First-principles data

| Crystal | Space group | Case | measured | Functional | Result |
|---|---|---|---|---|---|
| α-silver gallate | - | Ge-for-O substitution, 1 out of 14 | - | DFT-r2SCAN | unit-cell parameter a 2.998 Å; c 19.67 Å; average distance from the impurity site to the 4 nearest atoms 2.516 Å; relative change in volume per atom 6.048 % |
| Nb₅Se₄ | #87 | - | a = 9.852 Å (298 K, powder X-ray diffraction) | DFT-r2SCAN | unit-cell parameter a 9.938 Å; c 3.453 Å |
| Sr₄Bi₂O | #139 | - | a = 4.995 Å (single crystal, 298 K, single-crystal X-ray diffraction) | DFT-r2SCAN | unit-cell parameter a 5.030 Å; c 17.55 Å; calculated density 5.866 g cm⁻³; ⟨d_NN⟩ 2.889 Å; average distance between Bi and its 9 nearest neighbours 3.531 Å |
| RhIr₃ | #69 | - | - | DFT-r2SCAN | unit-cell parameter a 5.414 Å; lattice parameter b 5.420 Å; c 7.667 Å; calculated density 20.06 g cm⁻³; ⟨d_NN⟩ 2.707 Å; average distance between Ir and its 12 nearest neighbours 2.709 Å |
| Y₂Mo₂Ge₂C | - | (100) slab, film thickness ~9 Å, plane indexed on the ordered lattice | - | DFT-PBEsol | unit-cell parameter a 3.790 Å; lattice parameter b 7.111 Å; ⟨d_NN⟩ 2.269 Å; z_max − z_min of the atomic positions 8.005 Å |
| HfSn₄S₂Se₈ | #156 | Fe-for-Sn substitution (site 2 of 4), 1 out of 12 | - | r2SCAN+rVV10 | unit-cell parameter a 3.764 Å; c 30.58 Å; average distance from the impurity site to the 6 nearest atoms 2.456 Å; relative change in volume per atom -1.631 % |
| Ca6Mg6Pd11AuGa12 | P31m | - | - | DFT-r2SCAN | unit-cell parameter a 7.591 Å; c 13.79 Å |
| ZrCuGe | #62 | Sc-for-Zr substitution, 1 out of 8 | - | DFT-r2SCAN | unit-cell parameter a 6.555 Å; lattice parameter b 4.003 Å; c 7.373 Å; average distance from the impurity site to the 16 nearest atoms 3.073 Å; relative change in volume per atom 0.061 % |
| InNiSb | F-43m | - | - | DFT-r2SCAN | unit-cell parameter a 6.218 Å; calculated density 8.159 g cm⁻³; ⟨d_NN⟩ 2.692 Å; smallest interatomic separation 2.692 Å |
| Ti5Mo2C7 | R-3m | Si substituting for C (site 4 of 4), 4.76% Si | - | DFT-r2SCAN | unit-cell parameter a 3.082 Å; c 53.26 Å; average distance from the impurity site to the 6 nearest atoms 2.358 Å; relative change in volume per atom 2.490 % |
| inverse spinel nickel cobalt oxide | #74 | Mn-for-Co substitution (6-fold site), 1 out of 8 | - | DFT-r2SCAN | unit-cell parameter a 5.685 Å; lattice parameter b 5.714 Å; c 8.316 Å; average distance from the impurity site to the 6 nearest atoms 1.912 Å; relative change in volume per atom 1.608 % |
| Ba₃HfTi₂O₉ | #38 | - | - | DFT-r2SCAN | unit-cell parameter a 12.05 Å; lattice parameter b 5.801 Å; c 5.831 Å |
| In₂Ga₄AlSb₇ | #44 | - | - | DFT-r2SCAN | unit-cell parameter a 4.425 Å; lattice parameter b 31.03 Å; c 6.248 Å |
| TlCu2InCl6 | R-3 | Ti substituting for In, 1 in 4 | - | DFT-r2SCAN | unit-cell parameter a 6.661 Å; c 21.33 Å; average distance from the impurity site to the 6 nearest atoms 2.448 Å; relative change in volume per atom -1.396 % |
| HfNbNiGe2 | C2/m | Pt substituting for Ni, 1 in 6 | - | DFT-r2SCAN | unit-cell parameter a 9.697 Å; lattice parameter b 3.927 Å; c 9.486 Å; average distance from the impurity site to the 4 nearest atoms 2.463 Å; relative change in volume per atom 1.546 % |
| BaGaBO₃F₂ | #176 | Zn-for-Ga substitution, 1 out of 6 | - | DFT-r2SCAN | unit-cell parameter a 4.904 Å; c 9.566 Å; average distance from the impurity site to the 5 nearest atoms 1.963 Å; relative change in volume per atom 0.297 % |